Computed values

1. F4 K1 Na1 Ni1 (space group I4mm, No. 107), uniaxially strained by -2% along [110]: PW91 total magnetic moment per atom 0.29 μB per atom
2. iron monoaluminide (space group Pm-3m, No. 221), ε = +2% along [001], all other strain components zero: PBEsol total magnetic moment per atom 0.35 μB per atom
3. Cr1 O2 Pb1 (space group P4/mmm, No. 123): PBE total magnetic moment per atom 0.00 μB per atom
4. Co1 Lu1 Sc2 Si3 (space group C2/m, No. 12): PBE total magnetic moment per atom 0.00 μB per atom
5. MgRuO3 (space group R-3): PBEsol (remark: doubtful: the run may have ended in a false, metastable or unconverged electronic or spin state) total magnetic moment per atom 0.01 μB per atom
6. Al1 In1 Mn1 Ni1 (space group P4/mmm, No. 123): PBEsol total magnetic moment per atom 0.58 μB per atom
7. Bi2 Fe1 O6 Sc1 (space group R3, No. 146), (0001)-plane biaxial strain: +2%: HSEsol (remark: not the ground state) total magnetic moment per atom 0.50 μB per atom
8. double perovskite strontium copper tungstate: AM05 total magnetic moment per atom 0.07 μB per atom
9. 1T-ferrous chloride (space group P-3m1, No. 164): rev-vdW-DF2 total magnetic moment per atom 1.33 μB per atom; vs measured: FeCl2 (R-3m): saturation moment per atom 1.467 μB (single crystal, in a saturating field, 4.2 K, saturation magnetisation above the metamagnetic transition)
10. Co1 Ni1 (space group Fd-3m, No. 227): BLYP total magnetic moment per atom 1.11 μB per atom; vs measured: Co0.5Ni0.5 (alloy, fcc, Fm-3m): saturation moment per atom 1.173 μB (298 K)
11. Co2 Rh1 Ru1 (space group Cm, No. 8), (010)-plane biaxial strain: +2%: TPSS total magnetic moment per atom 0.89 μB per atom
12. Hf1 Ni2 O6 Ti1 (space group R3, No. 146), (0001)-plane biaxial strain: +1.6%: mBJ total magnetic moment per atom 0.40 μB per atom